cubic cadmium difluoride, +1.6% (001) biaxial strain by DFT (PBEsol) => density 6.246 g/cm³, mean distance to the nearest neighbour 2.351 Å, shortest distance from Cd to its first shell of neighbours 2.351 Å, longest distance from Cd to its first shell of neighbours 2.351 Å, strain normal to the (001) plane -1.210 %; vs expt.: unstrained CdF2 (Fm-3m): density 6.39 g/cm³
B2 LuAu (Pm-3m), +3% biaxial strain in (001), no Poisson relaxation by r2SCAN meta-GGA (remark: without LO-TO splitting) => highest zone-center phonon frequency 71 cm-1
AlBAs2 (P3m1) by RPBE (remark: doubtful: the gap is so narrow that the bands may be inverted) => hole mass (harmonic mean over directions) 0.191 m_e
BiScInN3 (I4mm), on the lattice of YScInN3 by PW91 => density of states within about 0.2 eV of the Fermi level 0.085 states/eV per atom
RbAgBr2 (P4/mmm) by HSE06@PBE => computed band gap 2.36 eV
antifluorite Na2Se (Fm-3m), at 2 GPa by DFT-LDA => volume 23.0 Å³/atom; vs expt.: Na2Se (Fm-3m) at ambient pressure: volume 26.31 Å³/atom (diffraction)
B2 MgAg (Pm-3m), at 10 GPa by r2SCAN meta-GGA => density of states within about 0.2 eV of the Fermi level 0.247 states/eV per atom, mean Fermi velocity 13.51 10⁵ m/s
Ga2AlNAs2 (I-4m2) by r2SCAN meta-GGA => computed smallest direct gap 0.379 eV